Calculated properties

Measurements on MoSe2 (bilayer, P63/mmc) find a highest zone-centre phonon of 354 cm⁻¹ (few layers, 2 layers, 4 K, near-resonant Raman). PBE+D3(BJ) predicts that 3R-MoSe2 (-3% biaxial strain in the (0001) plane) (remark: without LO-TO splitting) has a highest-frequency Γ mode without LO–TO splitting of 353 cm^-1.

r²SCAN gives the magnesium zinc oxide Mg5Zn2O7 (space group C2/m) (remark: without LO-TO splitting) a highest-frequency Γ mode without LO–TO splitting of 591 cm^-1.

MEAM (force field) predicts that MgAl2 intermetallic (space group Fd-3m) (+1.5% biaxial strain in the (001) plane, other dimensions held) (remark: without LO-TO splitting) has a highest-frequency Γ mode without LO–TO splitting of 391 cm^-1.

PET-OMat-S (machine-learned potential) gives the tantalum molybdenum gallium carbide Ta3Mo3Ga2C4 (space group P3m1) (remark: without LO-TO splitting) a highest-frequency Γ mode without LO–TO splitting of 641 cm^-1.

SevenNet-l3i5 (machine-learned potential) gives HfGeO4 (space group Cmmm) (+3% biaxial strain in the (001) plane, other dimensions held) (remark: without LO-TO splitting) a highest-frequency Γ mode without LO–TO splitting of 684 cm^-1.

PET-MAD-S 1.6 (machine-learned potential) gives MgZnSe2 (space group P63mc) (remark: without LO-TO splitting) a highest-frequency Γ mode without LO–TO splitting of 335 cm^-1.

PBEsol predicts that BaInBO3F2 (space group P-62c) (remark: without LO-TO splitting) has a highest-frequency Γ mode without LO–TO splitting of 1264 cm^-1.

MACE-MPA-0 (machine-learned potential) predicts that Au2In intermetallic (space group I4/mmm) (on the lattice of Au2Al) (remark: without LO-TO splitting) has a highest-frequency Γ mode without LO–TO splitting of 171 cm^-1.

PBEsol predicts that Ge2ZrSnO6 (space group R3m) (at 6 GPa) (remark: without LO-TO splitting) has a highest-frequency Γ mode without LO–TO splitting of 827 cm^-1.

PBE predicts that cubic double perovskite Sr2ZnMoO6 (at 5 GPa) (remark: without LO-TO splitting) has a highest-frequency Γ mode without LO–TO splitting of 832 cm^-1.

PBE gives ScSn2TaO6 (space group Pmm2) (on the lattice of ScPb2TaO6) (remark: without LO-TO splitting) a highest-frequency Γ mode without LO–TO splitting of 714 cm^-1.

SevenNet-l3i5+D3(BJ) (machine-learned potential) predicts that Cd2AsCl (space group R3m) (remark: without LO-TO splitting) has a highest-frequency Γ mode without LO–TO splitting of 217 cm^-1.

SevenNet-0 (machine-learned potential) predicts that Fe2Co2PtNi3 intermetallic (space group Pmm2) (remark: without LO-TO splitting) has a highest-frequency Γ mode without LO–TO splitting of 238 cm^-1.

CHGNet 0.3.0 (machine-learned potential) predicts that hexagonal WC (space group P-6m2) (remark: without LO-TO splitting) has a highest-frequency Γ mode without LO–TO splitting of 415 cm^-1.

PBEsol gives WC-type NbN (+0.75% biaxial strain in the (0001) plane) (remark: without LO-TO splitting) a highest-frequency Γ mode without LO–TO splitting of 539 cm^-1.

PET-OMat-S (machine-learned potential) gives the hafnium vanadium oxide HfV3O8 (space group Pm) (remark: without LO-TO splitting) a highest-frequency Γ mode without LO–TO splitting of 956 cm^-1.